Simulation summary

r²SCAN run on lead monotelluride (P6_3/mmc), wurtzite-type initial configuration finished: volume = 43 Å³/atom [experiment: PbTe (Fm-3m): volume = 33.90 Å³/atom (diffraction)]
PBEsol+DMFT run on RuCoCuAl (P4mm), [001], [110] shear strain component = +4.5% finished: largest lasting moment of a d shell in the paramagnet = 0.499 μB, largest instantaneous moment of a d shell = 1.497 μB, mass enhancement of the quasiparticles = 1.586
optB88-vdW run on CB4Cl6O (R3m), P = 1.5 GPa (remark: without LO-TO splitting) finished: highest zone-center phonon = 2086 cm-1
GAM run on In2Ga3P4Sb (Cm), -1.2% uniaxial strain along [010] finished: hole mass (harmonic mean over directions) = 0.186 m_e
GGA-PBEsol run on NaLiZrF6 (P312) (remark: doubtful) finished: hole mass (harmonic mean over directions) = 6.849 m_e
r²SCAN run on Lu5SbBi4 (I4/m) finished: density of states within about 0.2 eV of the Fermi level = 0.117 states/eV per atom
vdW-DF-cx run on B19 TiPd (Pmma) finished: calculated band gap = 0.0 eV
r²SCAN run on Rb3AlF6 (I4/m) finished: formation energy = -3.4 eV/atom
HSE run on Hf6MnAsP (P-6), no spin finished: calculated band gap = 0.0 eV
r²SCAN run on MnRhCoGe (F-43m), ε_[111] = +1%, uniaxial finished: density of states within about 0.2 eV of the Fermi level = 0.270 states/eV per atom, mean Fermi velocity = 6.542 10⁵ m/s, spin polarisation near the Fermi level = 70.89 %, largest spin moment on one atom = 3.616 μB, orbital moment of the most magnetic element = 0.017 μB, energy relative to the unstrained cell = 1.069 meV/atom
r²SCAN run on CoCu (Pm-3m) finished: volume = 11 Å³/atom
MACE-MPA-0 (machine-learned potential) run on Cu2TiS2Te (Imm2) (remark: without LO-TO splitting) finished: highest zone-center phonon = 365 cm-1
r²SCAN run on KFeO6I (P312), P = 5 GPa finished: largest spin moment on one atom = 1.793 μB
r2SCAN+D3(BJ) run on SO3 (P21/c), +2% uniaxial strain along [001], other dimensions held finished: mean distance to the nearest neighbour = 1.458 Å, shortest distance from S to its first shell of neighbours = 1.401 Å, longest distance from S to its first shell of neighbours = 1.402 Å
LDA run on ScTi2N3 (P-3m1) finished: density of states within about 0.2 eV of the Fermi level = 0.325 states/eV per atom
HSE run on Rb2PbCd2Se4 (C2/m), P = 2 GPa finished: onset of strong absorption (10 per μm) = 3.209 eV, reflectance at 589 nm = 21.01 %, refractive index at 589 nm = 2.693, extinction coefficient at 589 nm = 0.000, refractive index at 193 nm = 1.891, extinction coefficient at 193 nm = 1.576
r2SCAN-L run on FeBiO4 (I4_1/a), P = 6 GPa finished: density of states within about 0.4 eV of the Fermi level = 0.264 states/eV per atom, spin polarisation near the Fermi level = 63.64 %, largest spin moment on one atom = 2.589 μB
PBEsol+DMFT run on MnCo3 (P6_3/mmc) finished: largest lasting moment of a d shell in the paramagnet = 2.715 μB, largest instantaneous moment of a d shell = 3.167 μB
HSEsol run on Cd5S2Se2Te (P1), Cm order with 47% unlike pairs finished: density of states within about 0.4 eV of the Fermi level = 0.061 states/eV per atom
GGA-PBEsol run on Hf3Ta2C3N2 (I4/mmm) finished: bulk modulus = 295 GPa
r²SCAN run on ordered Sn0.1875Ge0.75Si0.0625 (R3m), +1.6% biaxial strain in (0001), no Poisson relaxation finished: mean distance to the nearest neighbour = 2.508 Å, shortest distance from Si to its first shell of neighbours = 2.412 Å, longest distance from Si to its first shell of neighbours = 2.588 Å
r2SCAN+D3(BJ) run on C4H16B5NO11 (P1), -1.5% biaxial strain in the (001) plane finished: electron effective mass = 0.71 m_e
rev-vdW-DF2 run on GaSb3S3Te3 (Pm), ε_[010] = -0.5%, uniaxial finished: calculated band gap = 0.0 eV
PET-OMat-S (machine-learned potential) run on Ta5Al2C3 (R-3m) finished: lowest optical phonon at the zone centre (negative if imaginary) = 54.63 cm⁻¹
r²SCAN run on Ag4Pt4Bi (I4/mmm) finished: density of states within about 0.2 eV of the Fermi level = 0.481 states/eV per atom
MS2 run on tin(II) selenide (Pm-3m) finished: volume = 23 Å³/atom [experiment: SnSe (Fm-3m): volume = 27.27 Å³/atom (diffraction)]
GGA-PBEsol run on In4STe5 (C2/m) finished: density = 6.566 g/cm³, mean distance to the nearest neighbour = 2.872 Å, lattice constant a = 17.97 Å, lattice constant b = 4.137 Å, lattice constant c = 8.078 Å, β of the conventional cell = 107.9 °
MACE-MPA-0 (machine-learned potential) run on Ba4WSnO8 (P4/mmm) finished: shear modulus (Hill average) = 48.27 GPa, Young's modulus (Hill average) = 123.2 GPa, elastic constant C11 = 159.0 GPa, elastic constant C12 = 45.23 GPa, elastic constant C13 = 63.53 GPa, elastic constant C33 = 165.6 GPa
B1WC run on ordered Hg0.2Zn0.4Cd0.4S0.2Te0.8 (P1) finished: calculated smallest direct gap = 1.281 eV
HSE run on B5PAs4 (R3m) finished: electron effective mass = 0.29 m_e
r²SCAN run on AgLuS2 (R-3m) finished: formation energy = -1.5 eV/atom
rSCAN run on HfTi3Si4 (Pmmm) finished: density of states within about 0.2 eV of the Fermi level = 0.530 states/eV per atom